DFT results

Compound & Space group & System & Functional & Remark & Result & observed \\
\hline
Ag$_2$CdSiTe$_4$ & I$\bar{4}$2m & - & PET-OMAD-S+D3(BJ) (machine-learned potential) & - & E$_f$ 0.00 eV per atom & - \\
tetragonal scheelite BiVO$_4$ & - & +2% uniaxial strain along [001] & MACE-MPA-0 (machine-learned potential) & - & average volume per atom 13.3 Å3/atom & unstrained BiVO4 (Pbcn): volume = 13.44 Å³/atom (diffraction) \\
Pd2AuInSn & P3m1 & - & SCAN & doubtful: it includes the strain energy of another functional's geometry & E$_f$ -0.42 eV per atom & - \\
CoPd$_8$ intermetallic & I4/mmm & - & HISS & - & calculated energy gap 0.00 eV & - \\
Sr$_2$ZnS$_2$F$_2$ & P$\bar{4}$m2 & - & r²SCAN & - & softest optical mode frequency at q = 0 (negative if unstable) 89.57 cm⁻¹ & - \\
Sc$_4$Si$_3$GeO$_{14}$ & Pm & - & r²SCAN & - & average distance from the Sc site to its 7 nearest neighbors 2.216 Å & - \\
HfAgZn$_2$ intermetallic & Fm$\bar{3}$m & - & PBEsol+SOC & without LO-TO splitting & ω$_{max}$(Γ) 189 cm⁻¹ & - \\
MgSc$_2$Pd$_3$ intermetallic & P4/mmm & +3.6% uniaxial strain along [110] & r²SCAN & without LO-TO splitting & ω$_{max}$(Γ) 285 cm⁻¹ & - \\